Calculated properties

crystal & space group & case & measured & theory & remark & IP [eV] \\
\hline
MgTiNi2Bi2 & R3m & (11-20) surface, 4.3 Å film & - & PBEsol & - & 4.2 \\
rhombohedral ordered ZnSe$_{0.5}$Te$_{0.5}$ & R3m, #160 & (11-20) surface, 8.4 Å thick & - & LDA & - & 5.4 \\
monoclinic ordered Na$_{0.5}$Li$_{0.5}$NbBr$_{6}$ & Pc, #7 & isolated sheet, layer count 1 & - & PBE+D3(BJ) & - & 6.7 \\
rhombohedral MoS$_{2}$ & - & isolated sheet, number of layers: 4 & MoS2 (2H monolayer, P63/mmc): ionisation energy 6.02 eV (monolayer, UPS) & LDA & doubtful & 5.4 \\
tetragonal GeS$_{2}$ & P4$_{2}$/nmc, #137 & isolated sheet, layer count 1 & - & r2SCAN & - & 5.9 \\
BiAsSeTe2 & - & sheet & - & HSEsol & doubtful & 6.0 \\
tetragonal ordered PbS$_{0.5}$Se$_{0.5}$ & P4/nmm, #129 & (100) surface, 4.3 Å thick & - & HSE06@PBE & - & 5.2 \\
paraguanajuatite (Bi$_{2}$Se$_{3}$) & - & isolated sheet, number of layers: 2 & - & r2SCAN+D3(BJ) & - & 5.9 \\